crystal & symmetry & system & theory & remark & result & experiment \\
\hline
InGaAl2AsP2Sb & Pm & 2 + 2 superlattice & GGA-PBEsol & - & cell volume per atom 24.2 A^3/atom & - \\
ordered In$_{0.5}$Ga$_{0.5}$Sb & #156 & periodic 2/2 multilayer & GGA-PBEsol & - & cell volume per atom 31.6 A^3/atom & - \\
WS$_{2}$ & - & atomically thin sheet, double layer, interlayer rotation 180°, S–S eclipsed across the interface & rev-vdW-DF2 & - & ionisation energy 5.63 eV & - \\
AlInMnNi & #123 & periodic 4/4 multilayer & GGA-PBE & - & crystallographic density D$_{x}$ 7.268 g/cc; average nearest-neighbor distance 2.639 angstrom; cell length a 2.928 angstrom; lattice parameter c 27.23 angstrom; average distance from Al to its 13 nearest neighbors 2.701 angstrom; average distance from In to its 13 nearest neighbors 2.900 angstrom & - \\
WSSe & - & sheet, two layers, turned 180°, Se over S & LDA+SOC & doubtful & CBM depth below vacuum 5.01 eV & - \\
Zr$_{2}$TaTiSi$_{4}$ & #6 & periodic 2/2 multilayer & GGA-PBEsol & - & formation energy per atom -0.84 eV/atom & - \\
ordered GaAs$_{0.5}$P$_{0.5}$ & #115 & periodic 2/2 multilayer & PBE+D3(BJ) & - & calculated band gap E$_{g}$ 1.08 eV & GaAs0.5P0.5 (alloy, F-43m): band gap = 2.05 eV \\
ordered Zr$_{0.5}$Ti$_{0.5}$Cl$_{4}$ & #3 & periodic 1/1 multilayer & MACE-MPA-0+D3(BJ) (machine-learned potential) & - & cell volume per atom 27.1 A^3/atom & - \\
PbSiC$_{2}$ & #186 & - & PBE+D3(BJ) & - & formation energy per atom 0.85 eV/atom & - \\
Sr2Ca2As2O & I4/mmm & 1 + 1 superlattice & MACE-MPA-0+D3(BJ) (machine-learned potential) & - & incompressibility 56 GPa & - \\
ScSbTe3 & - & sheet, two layers, turned 180°, Te over a deeper Te & r2SCAN+D3(BJ) & doubtful & CBM depth below vacuum 3.45 eV & - \\
Ti$_{2}$NbVSi$_{3}$Pd & #25 & periodic 1/1 multilayer & GGA-PBEsol & - & crystallographic density D$_{x}$ 6.332 g/cc; average nearest-neighbor distance 2.572 angstrom; cell length a 3.427 angstrom; b-axis lattice constant 4.136 angstrom; lattice parameter c 7.963 angstrom; average distance from V to its 12 nearest neighbors 2.701 angstrom & - \\
GaSe & - & atomically thin sheet, bilayer, one layer rotated by 180°, Se at the hollow site & PBE+D3(BJ) & - & bilayer binding energy 0.298 J/m2 & - \\
PbHgTe2 & - & sheet, two layers, parallel, Te over Te & LDA & doubtful & ionisation energy 5.33 eV & - \\
MgSn$_{2}$I$_{3}$Br$_{3}$ & #157 & periodic 1/1 multilayer & HSE06@PBE & - & calculated band gap E$_{g}$ 2.22 eV & - \\
Ag4TiSe4 & I-42m & - & GGA-PBEsol & - & crystallographic density D$_{x}$ 6.153 g/cc; average nearest-neighbor distance 2.517 angstrom; cell length a 6.080 angstrom; lattice parameter c 11.61 angstrom; average distance from Se to its 5 nearest neighbors 2.572 angstrom & - \\
Ag5CuIn2 & Pmm2 & - & PW91 & doubtful: it includes the strain energy of another functional's geometry & formation energy per atom -0.01 eV/atom & - \\
TaNbGa6 & Cmmm & 1 + 1 superlattice & GGA-PBE & - & average distance from Ta to its 12 nearest neighbors 2.843 angstrom & - \\
InGa$_{2}$PSb$_{2}$ & #156 & - & PBE+D3 & - & formation energy per atom -0.19 eV/atom & - \\
SnBiSbTe4 & - & sheet, two layers, parallel, Te over Te & WC & doubtful & ionisation energy 5.00 eV & - \\
PbSe & - & atomically thin sheet, bilayer, parallel stacking, Pb above a hollow site & rev-vdW-DF2 & - & bilayer binding energy 0.288 J/m2 & - \\
MgCl$_{2}$ & - & atomically thin sheet, parallel-stacked bilayer, Cl on top of Cl & HSEsol & - & calculated minimum direct band gap 7.223 eV & - \\
Pd$_{4}$BiAs$_{2}$PBr$_{4}$ & #1 & periodic 1/1 multilayer & r²SCAN & doubtful: it includes the strain energy of another functional's geometry & formation energy per atom -0.26 eV/atom & - \\
Zr$_{2}$CS MAX phase & #194 & - & GGA-PBEsol & - & calculated band gap E$_{g}$ 0.00 eV & band gap = 0 eV (211 MAX phase, hexagonal, metallic, no gap) \\
PtSeTe & P3m1 & - & r²SCAN & - & mean density of states in a window of roughly ±0.4 eV centred on E$_{F}$ 0.286 states/eV per atom & - \\
BaSrPt$_{2}$As$_{2}$ & #187 & periodic 4/4 multilayer & PET-OMAD-S (machine-learned potential) & - & cell volume per atom 24.3 A^3/atom & - \\
WAlB & Cmcm & - & GGA-PBE & - & mean density of states in a window of roughly ±0.4 eV centred on E$_{F}$ 0.210 states/eV per atom & - \\
Mn$_{2}$Pt$_{3}$Ni$_{3}$ & #47 & - & GGA-PBE & - & mean density of states in a window of roughly ±0.4 eV centred on E$_{F}$ 0.901 states/eV per atom; electron spin polarization in an energy window around E$_{F}$ 18.15 %; largest local magnetic moment (spin contribution) 3.375 μ_B & - \\
PbI$_{2}$ & - & atomically thin sheet, bilayer, one layer rotated by 180°, I over deeper-lying I & LDA & - & CBM depth below vacuum 4.04 eV & - \\
Cu6PdRhN2 & P4/mmm & 2 + 2 superlattice & BLYP & - & cell volume per atom 12.2 A^3/atom & - \\
SnGeSi$_{4}$ & #119 & periodic 1/1 multilayer & GGA-PBEsol & - & formation energy per atom 0.09 eV/atom & - \\
NbNBr & - & sheet, two layers, turned 180°, Br over Br & LDA & doubtful & work function Φ 5.00 eV & - \\